First-principles data

TeSe (P1, #1) by DFT (r2SCAN) → mass density 5.33 g/cm^3, ΔE vs. competing phases 1 meV atom⁻¹, cohesive energy of the solid 2.41 eV atom⁻¹
SnAl2Se (001) (I-42d, #122) by DFT (r2SCAN) → surface energy 0.66 J m⁻²
ε-SnAg3 by DFT (r2SCAN) → shear modulus 26 GPa, Young's modulus 72 GPa [experiment: Young's modulus 75 GPa (nanoindentation)]
ordered CdSe0.25S0.75 (Pmn2_1, #31) by hybrid DFT (HSE06) → mean atomic volume 26.3 Å^3/atom
Mn3NTe (Pm-3m) by DFT (r2SCAN) → formation enthalpy -0.32 eV atom⁻¹
Nb2Ni (I4/mcm), (310) surface, no spin by DFT (r2SCAN) → surface energy 2.65 J m⁻²
AlRu4TaTiSi (R3m, #160), temperature: 300 by Boltzmann equation in r2SCAN → r2SCAN BTE mode-averaged phonon linewidth normalized by frequency at 300 K 0.34 %, Wigner coherence term as a fraction of the total lattice thermal conductivity at 300 K (r2SCAN, Boltzmann transport) 0.74 %
Ga2NiLa (C2/m, #12) by DFT (r2SCAN) → shear modulus 48 GPa, Young's modulus 121 GPa
Nb2Ta13 (310) (P4_2/mnm, #136) by DFT (PBEsol) → surface energy 2.76 J m⁻²
BeCoLiSi (F-43m, #216) by DFT (r2SCAN) → mass density 4.31 g/cm^3, ΔE vs. competing phases 154 meV atom⁻¹, cohesive energy of the solid 3.90 eV atom⁻¹, electronic DOS g(EF) 0.49 per eV per atom
O2SbF6 (C2/m, #12) by hybrid DFT (HSE06) → calculated electronic band gap 2.76 eV
W6HgO18 (P6, #168) by DFT (r2SCAN) → mean atomic volume 13.8 Å^3/atom
ordered PbAs0.25P0.75 (R-3, #148) by strained cells' levels (r2SCAN, without spin-orbit coupling) → deformation potential E_def of the valence band 1.4 eV
ScCoSn (P-62m), double counting: fixed, bands: r2scan, kelvin: 600 by r2SCAN+DMFT at 600 K with a fixed double counting → sensitivity of the electrical resistivity to a factor-of-ten decrease in the assumed scattering rate 82 %
WAu4O5 (I4, #79), temperature: 600, bands: hse06, carriers: holes, doping: 19 by phonons at Γ and the response to a field (r2SCAN+U) → static dielectric constant εs (AMSET input) 12.3, effective polar-optical-phonon (POP) energy 58 meV
LiTi2CO2 (P-3m1), (0001) surface by DFT (r2SCAN) → surface energy 1.04 J m⁻²